Simulation summary

Formula  Symmetry  System  expt.  Functional  Result
triclinic C8H6CrO4  No. 2  -  volume = 11.65 Å³/atom (137 K, diffraction)  rVV10  volume 11.1 Å³/atom
Cu6Ga2BiSb  P-6m2  -  -  PET-OMAD-S (machine-learned potential)  elastic constant C11 108.4 GPa; elastic constant C12 118.0 GPa; elastic constant C13 57.02 GPa; elastic constant C33 142.8 GPa; elastic constant C44 2.33 GPa
beta-Zn2V2O7  C2/m  -4.5% biaxial strain in the (001) plane  -  HSEsol  calculated band gap 3.61 eV
orthorhombic Ni7FeB4  No. 35  +4.5% shear strain between [001] and [010]  -  DFT (LDA)  net moment 0.17 μB/atom
monoclinic AgInCa2Te4  No. 10  -  -  DFT-PBEsol  volume 29.0 Å³/atom
Ca2Pt2Al  Immm  +0.75% uniaxial strain along [001]  -  PET-OMat-S (machine-learned potential)  volume 21.8 Å³/atom
tetragonal Ga4V2Sc  No. 139  -  -  r2SCAN+rVV10  density of states within about 0.2 eV of the Fermi level 0.456 states/eV per atom
trigonal IrPtCo8  No. 156  -  -  DFT-PBEsol  energy of formation 0.06 eV/atom
C14H8Se2  P21/c  -  -  rVV10  bulk modulus 13 GPa
trigonal Ru2Ta3CN4  No. 156  -  -  DFT-PBEsol  density of states within about 0.2 eV of the Fermi level 0.682 states/eV per atom
tetragonal CaSiN2 (calcium silicon nitride)  No. 122  -  CaSiN2 (orthorhombic, Pbca): optical gap = 4.16 eV (approximate value, diffuse reflection spectrum)  PBEsol+D3(BJ)  calculated band gap 4.00 eV
tetragonal Mo5NbTi4  No. 123  -  -  DFT (LDA)  density of states within about 0.2 eV of the Fermi level 1.484 states/eV per atom